compound, space group, case, experiment, theory, bulk modulus [GPa]
tetragonal AlTaC₂, No. 123, -, -, DFT (PBEsol), 272
SrRuSe3, Pm-3m, -, -, SevenNet-l3i5 (machine-learned potential), 61
tetragonal Ba₂TiRuO₆, No. 123, -, -, rVV10, 162
β-Ag₂Te, No. 14, -, "bulk modulus 66.48 GPa (monoclinic beta-Ag2Te, powder, 300 K, high-pressure XRD)", DFT-LDA, 79
tetragonal YAl₄N₅, No. 87, -, -, DFT (PBEsol), 221
orthorhombic Ba₁₀InAl₁₀Sb, No. 25, -, -, MACE-MPA-0 (machine-learned potential), 30
tetragonal PtGeSeTe, No. 123, -, -, PET-OMat-S (machine-learned potential), 84
β-InSe, -, P = 2 GPa, "InSe (3-layer polytype, R3m): bulk modulus 24 GPa (single crystal, single-crystal X-ray diffraction under pressure)", PBE+D3(BJ), 40
trigonal Ga₂Al₄NP₅, No. 156, -, -, PET-OMAD-S (machine-learned potential), 88
monoclinic TiGa₂AlP₄, No. 6, -, -, PET-OMat-S (machine-learned potential), 73
trigonal Ge₅C₃, No. 156, -, -, GFN1-xTB (tight binding), 56
AlGa2As3, P3m1, -, -, DFT (PBEsol), 70
Mg2MnFeO6, P4/mmm, -, -, PET-OMat-S (machine-learned potential), 151
InTe, Fm-3m, -, bulk modulus 69.7 GPa (6-coordinate), MACE-MPA-0 (machine-learned potential), 36
rhombohedral ordered In₀.₅Ga₀.₅Te, No. 160, -, -, PET-MAD-S 1.6+D3(BJ) (machine-learned potential), 25
AuAlTeSe, P4/nmm, -, -, MACE-MPA-0 (machine-learned potential), 43
cubic In₃BP₄, No. 215, -, -, DFT (PBEsol), 82
GaAlBAs3, P3m1, -, -, PET-MAD-S 1.6 (machine-learned potential), 81
monoclinic ordered Cd₀.₅Zn₀.₅Cl₂, No. 12, -, -, PBE+D3(BJ), 22
In4AlBAs6, P3m1, -, -, PET-OMAD-S (machine-learned potential), 60
monoclinic ordered Sn₁.₅Ge₁.₅N₄, No. 5, -, -, PET-OMAD-S (machine-learned potential), 80
K, Im-3m, -, bulk modulus 3.2 GPa (300 K), PET-OMat-S (machine-learned potential), 4
hexagonal ThCo₂, No. 191, -, -, PET-OMat-S (machine-learned potential), 102
ZnSe, -, -, bulk modulus 62.5 GPa, PW91, 58
CuAu-ordered GaP₀.₅As₀.₅, No. 115, -, -, DFT (PBE), 69
2H-SiC, -, wurtzite starting geometry, "SiC (β, F-43m): bulk modulus 220 GPa", rev-vdW-DF2, 216
hexagonal WNbS₂Se₂, No. 187, -, -, GFN1-xTB (tight binding), 50
tetragonal Ca₃Fe₂O₆, No. 139, -, -, rigid-ion Morse (force field), 131
tetragonal Rb₂PtCl₄, No. 123, -, -, DFT (PBE), 11
CsCl-type SiRu, -, -, -, DFT (PBEsol), 277
cubic PbTi₂SnO₆, No. 225, -, -, MACE-MPA-0 (machine-learned potential), 183
lonsdaleite (C), P63/mmc, -, "C (diamond, Fd-3m): bulk modulus 442 GPa (isothermal)", DFT (PBEsol), 454